First-principles data

crystal & symmetry & system & expt. & method & Debye temperature derived from elastic moduli [K] \\
\hline
rock-salt LuS & Fm$\bar{3}$m & - & - & PBEsol & 294.0 \\
Ti & P6/mmm & - & Ti (P63/mmc): Debye temperature 420 K (compiled low-temperature limit) & r2SCAN & 499.3 \\
AlWMoNi & F-43m & - & - & r2SCAN & 367.2 \\
trigonal BeMgSe$_2$ & P3m1 & - & - & PBEsol & 300.1 \\
tetragonal NbTaC$_2$ & P4/mmm & - & - & r2SCAN & 635.4 \\
rhombohedral MgGeN$_2$ & R$\bar{3}$m & - & - & PBEsol & 819.8 \\
ZrTaB2 & P4/mmm & - & - & PBEsol & 527.0 \\
hcp Os & - & - & Debye temperature 500 K (compiled low-temperature limit) & r2SCAN+rVV10 & 482.0 \\
NiCuAl & P3m1 & - & - & PBEsol & 425.4 \\
tetragonal AlGa$_3$As$_4$ & P$\bar{4}$m2 & - & - & PET-OMAD-S (machine-learned potential) & 320.6 \\
ScInGaN3 & P3m1 & +2.25% biaxial strain in the (0001) plane & - & PBEsol & 527.0 \\
hexagonal AlAg & P6$_3$/mmc & - & - & r2SCAN & 291.2 \\
CuAu-type IrNb & - & - & - & PBEsol & 365.9 \\
tetragonal AlB$_2$P$_3$ & I$\bar{4}$m2 & - & - & PBEsol & 786.2 \\
tetragonal Ga$_2$InPAs$_2$ & I$\bar{4}$m2 & - & - & PBEsol & 314.1 \\
α-MoB$_2$ & P6/mmm & P = 10 GPa & MoB2 (phase not stated) at ambient pressure: Debye temperature 534 K (calorimetric, low temperature, acoustic modes only convention, low-temperature heat capacity) & PBEsol & 796.4 \\
trigonal InCuPd$_2$ & P3m1 & - & - & PBEsol & 262.8 \\
tetragonal Li$_2$ClF & P4/mmm & - & - & PBEsol & 515.5 \\
tetragonal AuPt & P4/mmm & - & - & PBEsol & 184.8 \\
tetragonal GaBAs$_2$ & P$\bar{4}$m2 & - & - & PBEsol & 446.3 \\
TiMoN2 & P-6m2 & - & - & PBEsol & 755.3 \\
delta′-NbN & P6$_3$/mmc & - & NbN (phase not stated): Debye temperature 309 K & PBEsol & 750.5 \\
AlB2-type VB$_2$ & - & - & Debye temperature 880 K & PBE & 1134 \\
InGaB2N4 & I-4 & - & - & PBEsol & 790.2 \\